r2SCAN+rVV10 gives Bi5Sr8I [I-4, tetragonal] a shear modulus μ of 19 GPa and a Young's modulus of 48 GPa.
r²SCAN gives the (211) face of geversite (platinum diantimonide) an E_surf of 1.1 J/m².
a Pourbaix diagram (r2SCAN+U, with tabulated energies of ions and oxides) predicts that Sr8Y3Cu8BeNb4O32 [P1] (pH: 7) has a Pourbaix decomposition energy at pH 7 and 1.23 V of 0.24 eV per atom, an atomic fraction lost to dissolution or gas evolution at pH 7 and 1.23 V (excluding O and H) of 33 % and a volume of O-bearing solid corrosion products normalized to the volume of material consumed (pH 7, 1.23 V) of 0.6.
r²SCAN predicts that interstitial Cu in EuMgPd [Pnma] has a single-atom copper binding energy in the host of -1.17 eV, a volume occupied by a single inserted Cu atom of 18.1 Å³ and a change in total magnetization of the cell upon insertion of one Cu atom of 0.29 μB.
r2SCAN+rVV10 gives the (100) Bi4As3S surface [Pm, monoclinic] an E_surf of 0.4 J/m².
r²SCAN predicts that the (221) B2 ZnTi surface [Pm-3m, cubic] has an E_surf of 2.2 J/m².
r2SCAN+rVV10 gives Nd3S2Br5 [Pnma, orthorhombic] a bulk modulus B of 51 GPa.
r²SCAN gives the (011) surface of Ca2Cu2Ga [Immm] an E_surf of 0.8 J/m².
the study of a defect (r2SCAN, along one configuration coordinate) gives As_O in dmitryivanovite (monocalcium aluminate) a FWHM of the defect emission band at room temperature of 0.67 eV and a Huang-Rhys factor of the defect of 16.4.
r²SCAN predicts that the (11-20) Rh3ZrGe2 surface [P63/mmc, hexagonal] has an E_surf of 1.8 J/m².
r²SCAN gives the (22-1) surface of Ba7MgMn4Fe4O24 [Cm] an E_surf of 0.9 J/m².
r²SCAN predicts that Au3Pd5 [Cmmm, orthorhombic] has a mass density of 14.69 g/cm^3, an E_hull (compound itself excluded from the hull) of 10 meV per atom, an E_coh of 3.92 eV per atom and an electronic density of states at the Fermi level N(EF) of 1.01 per eV per atom.
r²SCAN predicts that NiCu6 [R-3m] has a mass density of 9.24 g/cm^3, an E_hull (compound itself excluded from the hull) of 50 meV per atom, an E_coh of 3.95 eV per atom and an electronic density of states at the Fermi level N(EF) of 0.36 per eV per atom.
r²SCAN predicts that GdTaRu2 [P4/mmm] has a mass density of 12.61 g/cm^3, an E_hull (compound itself excluded from the hull) of -12 meV per atom, an E_coh of 6.54 eV per atom and an electronic density of states at the Fermi level N(EF) of 0.37 per eV per atom.
r²SCAN predicts that an isolated Ni solute atom in Zr2GeN [P63/mmc, hexagonal] has a Ni solution energy E_sol of 0.51 eV, a ΔH_sol(Ni) at saturation of 1.32 eV and a lattice volume change per dissolved nickel atom of -1.1 Å³.
r²SCAN predicts that Pt3Tm4 [R-3, rhombohedral] has a mass density of 13.55 g/cm^3, an E_hull (compound itself excluded from the hull) of 22 meV per atom and an electronic density of states at the Fermi level N(EF) of 0.51 per eV per atom.
r²SCAN gives NiAg24P23S24 [Cm, monoclinic] a bulk modulus B of 58 GPa.
r2SCAN+U gives double perovskite MoFeCa2O6 a calculated energy band gap of 0.3 eV.
r²SCAN predicts that CuCeAsN [P4/nmm, tetragonal] has an atomic volume of 17 Å³ per atom.
As measured, Na2MoO4 (Fd-3m) has a volume of 13.50 Å³/atom (298 K, diffraction). r2SCAN+rVV10 gives α-sodium molybdate an atomic volume of 13 Å³ per atom.
LDA gives the (111) C54 titanium digermanide surface [Fddd, orthorhombic] an E_surf of 1.6 J/m².
r2SCAN+rVV10 predicts that GaSc4Te [Pnma, orthorhombic] has a ΔHf of -0.8 eV per atom.
r2SCAN+rVV10 gives RbLaCdS3 [Cmcm] an atomic volume of 29 Å³ per atom.
RPBE gives the (110) full-Heusler GaFeCo2 surface an O adsorption energy (RPBE) of -0.24 eV, a N adsorption energy (RPBE) of -0.46 eV and a RPBE adsorption energy difference E_ads(N) − E_ads(O) of -0.217 eV.
HSE06 (on a learned potential's structures, which DFT didn't relax again where its forces were small, with any size correction from that potential's own relaxations, and in HSE06's lattice) predicts that La3ScO6 [R-3] (remark: here with no correction for the supercell's size) has a HSE06 migration energy for three-dimensional vacancy-mediated O diffusion of 0.70 eV.
r²SCAN predicts that TiV7 [R-3m] has a maximum on-site magnetic moment of 1.06 μB, a Js of 0.00 T and a Fermi-level spin polarization magnitude of 0.00 %.
r²SCAN predicts that cubic double perovskite strontium aluminum niobate has a calculated lowest direct bandgap of 3.50 eV.
r²SCAN gives Cr3GaN [P-4m2] a magnetic moment of 0.0 Bohr magnetons per atom.
spin-polarised G0W0@r2SCAN (with r2SCAN+U's spin-orbit coupling added) predicts that Ni2GeO4 (nickel germanate) [Fd-3m, cubic] (start: r²SCAN) has a r2SCAN+G0W0 band gap with SOC of 3.65 eV, a splitting between majority- and minority-spin CBMs in r²SCAN-based G0W0 with spin-orbit interaction of 0.00 eV and an onset of unoccupied d states measured from the conduction band bottom (G0W0+SOC, r2SCAN starting point) of 0.86 eV.
r²SCAN predicts that GaPd3 [I4/mmm, tetragonal] has an atomic volume of 15 Å³ per atom.
r²SCAN gives Fe2Co4GaSi [R-3m] a shear modulus μ of 117 GPa and a Young's modulus of 299 GPa.
r²SCAN predicts that Mn_i in MgMo2O7 (magnesium dimolybdate) [P21/c, monoclinic] (remark: may include the filling of a band, with the framework broken) has a single-atom manganese binding energy in the host of -0.20 eV.